In4Te2SeS (P3m1), -1.5% biaxial strain in the (0001) plane by PBE+D3(BJ) → strain normal to the (0001) plane 1.070 %
Nb3Sb (Pm-3n), +2% biaxial strain in the (111) plane by rev-vdW-DF2 → volume 18.8 Å³ per atom [experiment: unstrained Nb3Sb (Pm-3n): volume = 18.24 Å³/atom (diffraction)]